Computed values

According to r2SCAN+rVV10, Bi2Te3-type indium(III) telluride has a smallest principal value of the plasma frequency tensor of 2.07 eV, a largest principal value of the plasma frequency tensor of 2.95 eV, a r.m.s. velocity on the Fermi surface of 5.61 10⁵ m/s, a ρ × λ of 52.2 10⁻¹⁶ Ω m², a resistivity × electron MFP, best axis of 32.7 10⁻¹⁶ Ω m² and a product of bulk resistivity and mean free path along the least favourable axis of 74.3 10⁻¹⁶ Ω m². According to a calculation of effective masses (r2SCAN on HSE06+D3's structure, without spin-orbit coupling), Zn2P2Se6 (space group R-3) has a ⟨mh*⟩ of 0.70 m_0, a m*_DOS,e of 0.26 m_0, a minimum directional electron effective mass of 0.16 m_0, a maximum directional electron effective mass of 0.80 m_0, an energy separation to the next conduction band at the CBM of 0.82 eV and a hole density-of-states effective mass of 3.29 m_0. According to HSE06, MgIn2SnP4 (space group P-42m, no. 111) has a calculated band gap of 1.4 eV. According to r2SCAN+rVV10, CsRh2P2 (space group I4/mmm, no. 139) has a formation energy per atom of -0.9 eV per atom. According to r2SCAN+rVV10, Hg2CdZnSe4 (space group I-4, no. 82) has a calculated density of 6.88 g/cm^3, an E_compound − E_competing phases of 19 meV atom⁻¹ and a cohesion energy of 2.41 eV per atom. According to r2SCAN, BaGa2SiSe6 (space group P1, no. 1) has a calculated density of 4.80 g/cm^3, an E_compound − E_competing phases of -1 meV atom⁻¹ and a cohesion energy of 3.81 eV per atom. When BaGa2SiSe6 (trigonal, R3) is measured, the density is 4.984 g/cm³ (calculated from X-ray cell). According to r2SCAN, YScB4C4 (space group P4/m) has a calculated density of 3.86 g/cm^3, an E_compound − E_competing phases of 59 meV atom⁻¹ and a D(EF) of 0.18 per eV per atom. According to r2SCAN+rVV10, MgPd2In2 (space group P-3m1, no. 164) has a total magnetic moment per atom of 0.0 μ_B/atom. At the r2SCAN level, Li3MgPd2Si2 (space group R3m, no. 160) shows a V/N of 14 Å³/atom. At the r2SCAN+D4 level, Mo2B2TeSe5 (space group P3m1, no. 156) shows a V/N of 20 Å³/atom. According to r2SCAN, LaB2C4 (space group Cmcm, no. 63) has a formation energy per atom of -0.3 eV per atom. According to r2SCAN+rVV10, KScI3 (space group P63/mmc, no. 194) has a charge-current spin polarization Pj (majority spin positive) of 0.0 %, a r.m.s. velocity on the Fermi surface of 3.35 10⁵ m/s, a smallest principal value of the plasma frequency tensor of 0.80 eV, a ρ × λ of 66.9 10⁻¹⁶ Ω m², a resistivity × electron MFP, best axis of 32.0 10⁻¹⁶ Ω m² and a product of bulk resistivity and mean free path along the least favourable axis of 147.4 10⁻¹⁶ Ω m². At the r2SCAN level, vanadium pentoxide (space group Cmcm, no. 63) (remark: without LO-TO splitting) shows a highest phonon wavenumber at q = 0 (without LO–TO splitting) of 1019 1/cm. Experiment gives V2O5 (Pmmn) a highest zone-centre phonon of 992 cm⁻¹ (Raman spectroscopy). According to r2SCAN, for the best-conducting or the mean polarisation, BaCuGe (space group P63/mmc, no. 194) (remark: above a zero of ε1 at 0.89 eV that is too damped to count) has a ħω_p of the lowest plasmon (most conductive polarisation or polarisation average) of 2.78 eV. According to r2SCAN, AgMo6S8 (space group R-3, no. 148) has a calculated density of 5.69 g/cm^3, an E_compound − E_competing phases of 31 meV atom⁻¹, a cohesion energy of 4.77 eV per atom and a D(EF) of 0.53 per eV per atom. At the HSE06 level, TlScSe2 (space group P63/mmc) shows a calculated smallest direct gap of 2.25 eV. According to HSE06, 2H-barium nickelate (space group P63/mmc, no. 194) has a calculated band gap of 3.2 eV. At the r2SCAN+rVV10 level, Rb2PbF4 (space group I4/mmm, no. 139) shows a total magnetic moment per atom of 0.0 μ_B/atom. According to Boltzmann equation in r2SCAN, M'-type dysprosium tantalate has a fraction of the phonon thermal conductivity carried by interband tunneling at 300 K (r2SCAN BTE) of 4 %, a lattice thermal conductivity (κxx + κyy + κzz)/3 at 300 K in r2SCAN of 7.07 W/mK, a max/min LTC anisotropy at 300 K (DFT-r2SCAN + BTE) of 1.75, a smallest eigenvalue of the κL tensor at 300 K (r2SCAN-BTE) of 5.07 W/mK and a mean fractional phonon linewidth ⟨Γ/ω⟩ at T = 300 K from r²SCAN of 1.9 %. At the PBE level, Li5Cu2Ge2 (space group P-3m1) shows a total magnetic moment per atom of 0.0 μ_B/atom. According to r2SCAN, Li3Ge (space group R3m) has a calculated density of 2.58 g/cm^3, an E_compound − E_competing phases of 13 meV atom⁻¹, a cohesion energy of 2.52 eV per atom and a D(EF) of 0.16 per eV per atom. According to r2SCAN+rVV10, BiPdTe (space group P3m1) has a formation energy per atom of -0.3 eV per atom. At the r2SCAN+D4 level, SbSiTe3 (space group R-3, no. 148) shows a V/N of 33 Å³/atom. According to r2SCAN+rVV10, LiBaLaCl6 (space group P3, no. 143) has a static k value of 14.